First-principles data

When RuCu2Zn8 (C2/m) is calculated with r2SCAN meta-GGA (remark: metallic, and in good metals electrons carry most of the heat), the K/μ is 2.87, the longitudinal elastic wave velocity (v_l) is 4.66 km s⁻¹, the shear-wave speed c_s is 2.27 km s⁻¹, the average elastic wave velocity v_m is 2.55 km s⁻¹, the θ_D is 321 K and the amorphous limit of the lattice thermal conductivity is 0.92 W/mK.

We ran r2SCAN meta-GGA on Ca2ScIr4Ge3 (P-4m2) (remark: metallic, and in good metals electrons carry most of the heat) and found that its K/μ is 2.67, its longitudinal elastic wave velocity (v_l) is 4.56 km s⁻¹, its shear-wave speed c_s is 2.28 km s⁻¹, its average elastic wave velocity v_m is 2.56 km s⁻¹, its θ_D is 288 K and its amorphous limit of the lattice thermal conductivity is 0.73 W/mK.

We ran r2SCAN meta-GGA on Ga2GeO4 (No. 40) and found that its K/μ is 1.94, its longitudinal elastic wave velocity (v_l) is 4.44 km s⁻¹, its shear-wave speed c_s is 2.45 km s⁻¹, its average elastic wave velocity v_m is 2.73 km s⁻¹, its θ_D is 332 K and its amorphous limit of the lattice thermal conductivity is 0.87 W/mK.

When MgCr3(SO4)6 (R3) is calculated with r2SCAN+U, the K/μ is 1.45, the longitudinal elastic wave velocity (v_l) is 6.18 km s⁻¹, the shear-wave speed c_s is 3.71 km s⁻¹, the average elastic wave velocity v_m is 4.10 km s⁻¹, the θ_D is 526 K and the amorphous limit of the lattice thermal conductivity is 1.4 W/mK.

In the lab, Te (P3121) shows a Debye temperature of 153 K (low-temperature value). In the lab, Te (P3221) shows a transverse speed of sound of 1.41 km/s (polycrystal, 98% dense, ultrasonic pulse-echo). In the lab, Te (hexagonal, P3121) shows a longitudinal speed of sound of 2610 m/s (293 K). We ran r2SCAN+rVV10 on Te (R-3) and found that its K/μ is 1.45, its longitudinal elastic wave velocity (v_l) is 2.57 km s⁻¹, its shear-wave speed c_s is 1.54 km s⁻¹, its average elastic wave velocity v_m is 1.71 km s⁻¹, its θ_D is 156 K and its amorphous limit of the lattice thermal conductivity is 0.30 W/mK.

When the calcium scandium tungsten oxide Ca2ScWO6 (No. 12) is calculated with r2SCAN+U, the K/μ is 2.10, the longitudinal elastic wave velocity (v_l) is 7.07 km s⁻¹, the shear-wave speed c_s is 3.81 km s⁻¹, the average elastic wave velocity v_m is 4.25 km s⁻¹, the θ_D is 550 K and the amorphous limit of the lattice thermal conductivity is 1.5 W/mK.

We ran r2SCAN meta-GGA on ZrTi2Ga5 (I4/mmm) (remark: metallic, and in good metals electrons carry most of the heat) and found that its K/μ is 1.50, its longitudinal elastic wave velocity (v_l) is 5.67 km s⁻¹, its shear-wave speed c_s is 3.37 km s⁻¹, its average elastic wave velocity v_m is 3.73 km s⁻¹, its θ_D is 439 K and its amorphous limit of the lattice thermal conductivity is 1.1 W/mK.

When intermetallic MnRh4AuGa2 (No. 123) is calculated with r2SCAN meta-GGA (remark: metallic, and in good metals electrons carry most of the heat), the K/μ is 2.88, the longitudinal elastic wave velocity (v_l) is 5.01 km s⁻¹, the shear-wave speed c_s is 2.44 km s⁻¹, the average elastic wave velocity v_m is 2.74 km s⁻¹, the θ_D is 336 K and the amorphous limit of the lattice thermal conductivity is 0.94 W/mK.

When Cr3Te2S2 (No. 12) is calculated with r2SCAN meta-GGA (remark: metallic, and in good metals electrons carry most of the heat), the K/μ is 2.05, the longitudinal elastic wave velocity (v_l) is 4.44 km s⁻¹, the shear-wave speed c_s is 2.42 km s⁻¹, the average elastic wave velocity v_m is 2.70 km s⁻¹, the θ_D is 289 K and the amorphous limit of the lattice thermal conductivity is 0.67 W/mK.

We ran r2SCAN+rVV10 on C22H24N4NiO8 (No. 2) and found that its K/μ is 2.58, its longitudinal elastic wave velocity (v_l) is 4.53 km s⁻¹, its shear-wave speed c_s is 2.29 km s⁻¹, its average elastic wave velocity v_m is 2.57 km s⁻¹, its θ_D is 365 K and its amorphous limit of the lattice thermal conductivity is 1.2 W/mK.

We ran r2SCAN+rVV10 on the thallium silver tantalum sulfide Tl2AgTaS4 (No. 14) and found that its K/μ is 2.70, its longitudinal elastic wave velocity (v_l) is 2.63 km s⁻¹, its shear-wave speed c_s is 1.31 km s⁻¹, its average elastic wave velocity v_m is 1.47 km s⁻¹, its θ_D is 148 K and its amorphous limit of the lattice thermal conductivity is 0.33 W/mK.

When C17H23Cl2N3O2Zn (No. 1) is calculated with r2SCAN+rVV10, the K/μ is 1.91, the longitudinal elastic wave velocity (v_l) is 3.42 km s⁻¹, the shear-wave speed c_s is 1.90 km s⁻¹, the average elastic wave velocity v_m is 2.11 km s⁻¹, the θ_D is 298 K and the amorphous limit of the lattice thermal conductivity is 0.90 W/mK.